Computed values

Compound  Symmetry  Case  Method  Remark  Computed band gap [eV]  experiment
LaRbS₂  No. 160  at the lattice parameters of CsLaS₂  vdW-DF-C09  -  2.54  LaRbS2 (R-3m): band gap 3.84 eV (doped, band edge in photoluminescence excitation)
CuS₃Si  No. 12  -  HSE06  doubtful  0.96  -
AgAlCd₂Te₄  No. 121  -  HSE06  -  1.77  -
Bi₂OS₂  No. 129  [001]–[100] shear strain: +6.75%  rVV10  -  0.84  unstrained Bi2OS2 (tetragonal layered, CeOBiS2 type, P4/nmm): band gap 0.99 eV (powder, diffuse reflectance)
AcK₂LaSe₄  No. 10  -  HSE06  -  3.17  -
Al₂In₂NP₃  No. 38  -  PBEsol+D3(BJ)  -  0.00  -
ordered Ga₀.₂₅Al₀.₇₅P₀.₇₅Sb₀.₂₅  No. 38  -  HSE06  -  0.90  -
ordered In₀.₄Al₀.₆As  No. 119  P = 1 GPa  PBEsol  -  0.93  -